Compound	Space group	Case	Method	Remark	Result	experiment
KNO3	Pmmn	started as P21/c	PET-MAD-S 1.6+D3(BJ) (machine-learned potential)	-	volume 13.3 Å³ per atom	KNO3 (R3m): volume 15.53 Å³/atom (298 K, diffraction)
CrHfN2	P-3m1, #164	-	GGA-PBEsol	-	formation energy -0.96 eV per atom	-
orthorhombic TiLa2O5	-	uniaxial strain ∥ [100]: +0.8%	r²SCAN	-	energy relative to the unstrained cell 0.303 meV/atom; uniaxial stress, positive in tension 0.933 GPa	-
Ga4P3N	Cm	+2.4% biaxial strain in the (010) plane	GGA-PBE	-	longest distance from Ga to its first shell of neighbours 2.481 Å; strain normal to the (010) plane -1.248 %	-
MoVSe4	Cmmm	-	GGA-PBE	-	volume 21.2 Å³ per atom	-
A15 IrTi3	Pm-3n, #223	(111) biaxial strain, ε = -2%	r²SCAN	-	volume 15.5 Å³ per atom	unstrained IrTi3 (Pm-3n): volume 15.71 Å³/atom (diffraction)
CsNiGeO4	P63	-	PBE+U	-	volume 18.1 Å³ per atom	-
Ti2ZrBa3O9	P4/mmm, #123	-	optB88-vdW	-	computed band gap 1.79 eV	-
SrCaTi2O6	P4/mmm	-	GGA-PBE	-	density 4.435 g/cm³; mean distance to the nearest neighbour 2.109 Å; lattice constant a 3.911 Å; lattice constant c 7.819 Å; mean distance from the Ti site to its 6 nearest neighbours 1.955 Å	-
ScPb2NbO6	Amm2	+1% biaxial strain in the (001) plane	PBE0	-	computed band gap 4.47 eV	unstrained ScPb2NbO6 (alloy, Pm-3m): band gap 3.2 eV (optical absorption edge)
TiZrO4	Pmn21, #31	(001) biaxial strain, ε = -1%	GGA-PBE	-	lattice constant a 3.110 Å; lattice constant b 9.445 Å; lattice constant c 4.814 Å; density 4.770 g/cm³; mean distance to the nearest neighbour 2.002 Å; shortest distance from Ti to its first shell of neighbours 1.939 Å	unstrained TiZrO4 (orthorhombic, Pbcn): density 5.15 g/cm³ (theoretical density from unit cell)
MgSO4	Cmcm, #63	uniaxial strain ∥ [010]: -0.75%	PBE0@PBE	-	computed band gap 8.72 eV	-
TiGeO4	Cmmm, #65	(100) biaxial strain, ε = -2%	rigid-ion Morse (force field)	-	energy relative to the unstrained cell 14.18 meV/atom; mean in-plane stress, positive in tension -11.88 GPa	-
NiCoMn2	P2/m, #10	(001) biaxial strain, ε = -1.2%	GGA-PBEsol	-	lattice constant a 4.135 Å; lattice constant b 2.394 Å; lattice constant c 4.265 Å; density 9.458 g/cm³; mean distance to the nearest neighbour 2.389 Å; shortest distance from Co to its first shell of neighbours 2.389 Å	-
Hf2S3Se	P3m1, #156	(0001)-plane biaxial strain: +3%, cell clamped out of plane	PBE+D3(BJ)	-	electron effective mass 0.72 electron masses	-
MgCaF4	P4/mmm, #123	(100) biaxial strain, ε = +1%	PET-OMat-S (machine-learned potential)	-	energy relative to the unstrained cell 1.113 meV/atom; mean in-plane stress, positive in tension 1.435 GPa	-
TiHfPbCaO6	I-4, #82	(110) biaxial strain, ε = +1%	GGA-PBE	-	volume 13.0 Å³ per atom	-
Co2Mn2N	Cmmm, #65	-	GGA-PBEsol	-	lattice constant a 5.638 Å; lattice constant b 6.385 Å; lattice constant c 2.755 Å; density 8.094 g/cm³; mean distance to the nearest neighbour 1.881 Å	-
AlBN2	P-6m2, #187	-	PBE+D3	-	computed band gap 2.92 eV	-
HfZr2SiO8	P-4m2	-	GGA-PBEsol	-	electron effective mass 0.40 electron masses	-
In4Se3S	P3m1, #156	-	PBEsol+D3	doubtful: the gap is so narrow that the bands may be inverted	hole mass (harmonic mean over directions) 0.088 m_e	-
Ag2NiSn	Pm	+2.25% biaxial strain in the (001) plane	GGA-PBEsol	-	longest distance from Sn to its first shell of neighbours 3.060 Å; strain normal to the (001) plane -2.528 %	-
In5PAs2Sb2	Cm	-	MACE-MPA-0 (machine-learned potential)	-	shear modulus (Hill average) 19.05 GPa; Young's modulus (Hill average) 50.39 GPa	-
ThRh2	Fd-3m	-	GGA-PBEsol	-	formation energy -0.75 eV per atom	-
Al3Ru3Ni	Cm, #8	at the lattice parameters of NiCu3Al3	GGA-PBEsol	-	mean distance to the nearest neighbour 2.468 Å; mean distance from the Ru site to its 14 nearest neighbours 2.713 Å	-
LuLaMgS4	I4mm, #107	-	GGA-PBEsol	-	formation energy -1.66 eV per atom	-
HfZrPbMgO6	I-4, #82	-	HSE06@PBE	-	computed smallest direct gap 4.597 eV	-
Ag3Na3Tl2Se4	Cm, #8	-	RPBE	doubtful: it includes the strain energy of another functional's geometry	formation energy -0.54 eV per atom	-
Cs2BaSnI6	P4/m	-	GW (G0W0 from PBE)	-	computed band gap 2.67 eV	-
GaMo3	Cmmm, #65	-	GGA-PBE	-	density of states within about 0.2 eV of the Fermi level 0.589 states/eV per atom; mean Fermi velocity 5.271 10⁵ m/s	-
Ce2TiO6	P-3m1	-	PET-OMat-S (machine-learned potential)	-	volume 12.2 Å³ per atom	-
Ni3PdCo3Fe	P-4m2, #115	uniaxial ε_[001] = +2.4%, ε_⊥ = 0	GGA-PBEsol	-	mean distance to the nearest neighbour 2.485 Å; shortest distance from Co to its first shell of neighbours 2.475 Å; longest distance from Co to its first shell of neighbours 2.581 Å	-